Simulation summary

Q: What does HSE06 hybrid DFT give for Cu2HgSiSe4 in Pmn21?
A: The calculated band gap is 1.08 eV.

Q: What does HSE12 give for MgCuP in P4/nmm?
A: The electron effective mass m* is 0.43 m₀.

Q: What does DFT (PBEsol) give for K2VBr6 in Fm-3m (spins alternating (001) planes)?
A: The calculated band gap is 0.00 eV.

Task: estimate the r2SCAN meta-GGA result for LiCoC4O4 in I-4m2.
Answer: hole effective mass mh* harmonically averaged over directions 2.618 m₀

Q: What does DFT (PBEsol) give for HfCu4Zn in F-43m (-0.5% uniaxial strain along [110])?
A: The mean density of states in a window of roughly ±0.2 eV centred on EF is 0.195 states/eV per atom, the strain-induced change in total energy is 0.216 meV per atom and the σ_uniaxial (tensile > 0) is -0.993 GPa.

Q: What does DFT (PBEsol) give for Mg2Zn2Se3Te in P3m1?
A: The G_VRH is 17.94 GPa, the Young's modulus E in the Hill approximation is 48.15 GPa, the single-crystal elastic constant C11 is 75.42 GPa, the single-crystal elastic constant C12 is 38.56 GPa and the single-crystal elastic constant C13 is 33.55 GPa.

Q: What does MS-B86bl give for MnAsSiO in Pmma (remark: not the ground state)?
A: The magnetization M is 0.83 μB/atom.

Task: estimate the LMBJ result for Ga2S3 in Cm.
Answer: calculated band gap 2.63 eV
Measurements on Ga2S3 (monoclinic, Cc) find a band gap of 3.05 eV (single crystal, 300 K, thermoreflectance).